LaCsSTe [R3m, rhombohedral], (11$\bar{2}$0) surface, t$_{film}$ = 11.2 Å / DFT (PBEsol) / VBM depth below vacuum: 4.0 eV
InGa4Al2P7 [R3m], neutral Ga-on-P antisite (site 4 of 7), 42-atom cell, from the pure elements / N12 (remark: doubtful: it includes the strain energy of another functional's geometry) / defect formation energy: 3.0 eV
cotunnite HfO2 [Pnma], Fe substituting for Hf, 1 in 8 / HSE06 hybrid DFT / ΔE$_{sub}$: 8.2 eV
KLiTe [P4/nmm] / HSE06 hybrid DFT / length of lattice vector a: 4.826 Å / unit cell dimension c: 7.721 Å / volumetric mass density: 3.207 g/cc / average nearest-neighbor distance ⟨d$_{NN}$⟩: 3.081 Å / average distance between K and its 14 nearest neighbours: 3.800 Å; vs measured: a = 4.839 Å (Guinier X-ray powder diffraction)
BiSc$_4$Te$_2$Se [P2/m, monoclinic], Sb-for-Bi substitution, 1 of 4 replaced / r2SCAN meta-GGA / mean density of states in a window of roughly ±0.4 eV centred on E$_F$: 0.576 states/eV per atom
Ir2CoPt [P4mm] / DFT-LDA / mean density of states in a window of roughly ±0.2 eV centred on E$_F$: 1.151 states/eV per atom / mean Fermi speed: 3.827 10⁵ m/s / spin polarisation near the Fermi level: -15.10 % / highest spin moment of any atom: 1.224 Bohr magnetons
Mo$_4$Ta$_2$BC$_3$ [Amm2, orthorhombic] / r2SCAN meta-GGA / volumetric mass density: 11.41 g/cc / average nearest-neighbor distance ⟨d$_{NN}$⟩: 2.296 Å / length of lattice vector a: 3.032 Å / lattice constant b: 8.892 Å / unit cell dimension c: 8.554 Å / mean B NN distance: 2.359 Å
AgPt$_9$Y$_2$ [P4/mmm, tetragonal], neutral Pt monovacancy (site 4 of 4), 24-atom cell, μ$_i$ = μ$_i$(pure element) / BEEF-vdW (remark: doubtful: it includes the strain energy of another functional's geometry) / defect formation energy: 0.9 eV
hexagonal ZrO, Ir-for-Zr substitution (6-fold site), 1 of 27 replaced / r2SCAN meta-GGA / length of lattice vector a: 5.305 Å / unit cell dimension c: 3.197 Å / average bond length at the dopant site (6 nearest neighbors): 2.517 Å / ΔV/V (per-atom volumes): 0.903 %
MgLiCl$_2$Br [P2$_1$/m, monoclinic], (100) surface, t$_{film}$ = 12.5 Å / DFT (PBEsol) / conduction band minimum below the vacuum level: 2.5 eV
LaY2Cu [P4/mmm], (110) surface, 9.9 Å film / mBEEF / mean density of states in a window of roughly ±0.2 eV centred on E$_F$: 1.169 states/eV per atom
Ru$_3$NbGe$_2$ [P4/mmm, tetragonal], neutral Ge on the Nb site, 24 atoms/cell / HLE17 / mean density of states in a window of roughly ±0.4 eV centred on E$_F$: 0.495 states/eV per atom
AuCuRb$_2$O$_4$ [Amm2, orthorhombic] / r2SCAN meta-GGA / alloy formation enthalpy from the Cmcm parent compounds RbCuO$_2$ and RbAuO$_2$: 11.84 meV per atom
SbSeCl [R$\bar{3}$m, rhombohedral], nanosheet, 5 monolayers / DFT-LDA (remark: doubtful) / VBM depth below vacuum: 6.5 eV
Ga6PAs5 [C2], neutral Cu interstitial, 36-atom cell / r2SCAN meta-GGA / largest displacement magnitude among host-lattice atoms: 0.084 Å
Al$_2$GaCu$_3$Se$_6$ [C2, monoclinic] / DFT (PBEsol) / formation enthalpy: -0.6 eV per atom